Simulation summary

formula & symmetry & method & remark & result & experiment \\
\hline
InGaS2 & Pmn21 & r²SCAN & - & cell volume per atom 23.2 Å³ per atom & - \\
AcFe$_9$Si$_4$ & R-3m & r²SCAN & - & formation energy -0.27 eV atom⁻¹ & - \\
Fe$_5$SiB$_2$ & I4/mcm & r²SCAN & - & mass per unit volume 6.91 g cm⁻³; energy relative to the most stable decomposition products -3 meV per atom; E$_{coh}$ 5.31 eV atom⁻¹; D(E$_F$) 0.52 per eV per atom & - \\
Hf$_9$AlSi$_4$ & Fmmm & r²SCAN & the magnetic order is undecided & maximum magnetic moment on an individual atom 0.13 μB; magnetization 0.01 T; magnitude of the spin polarisation of the Fermi-level density of states 4 %; energy of the lowest non-ferromagnetic order relative to the ferromagnetic state 12 meV per magnetic atom & - \\
ordered Sr$_{0.5}$Ca$_{0.5}$Cu$_2$ & Imm2 & r²SCAN & - & formation energy -0.03 eV atom⁻¹ & - \\
SrNi$_2$In$_3$ & P6/mmm & r²SCAN & - & formation energy -0.29 eV atom⁻¹ & - \\
PbSiO3 & C2/c & r2SCAN+rVV10 & - & cell volume per atom 15.1 Å³ per atom & PbSiO3 (P2/c): volume 14.79 Å³/atom (diffraction) \\
Ti3GeO8 & P-4m2 & r²SCAN & - & shear elastic modulus 59 GPa; tensile modulus 160 GPa & - \\